First-principles data

With the Hubbard-I limit (on PBEsol, with multiplets scaled to measurement), we obtain for SmInSn2 (space group P4/mmm, tetragonal) a f-ion valence in the Hubbard-I approximation of 3 and an energy to transfer an electron from the valence band to the f shell (Hubbard-I) of 0.7 eV.

Calculations on Cs2KCeI6 (space group Fm-3m, cubic) with the Hubbard-I limit (on PBEsol, with multiplets scaled to measurement) yield a f-ion valence in the Hubbard-I approximation of 3 and an energy to transfer an electron from the valence band to the f shell (Hubbard-I) of 4.7 eV.

Calculations on EuTe (space group F-43m) with the Hubbard-I limit (on PBEsol, with multiplets scaled to measurement) yield a f-ion valence in the Hubbard-I approximation of 2.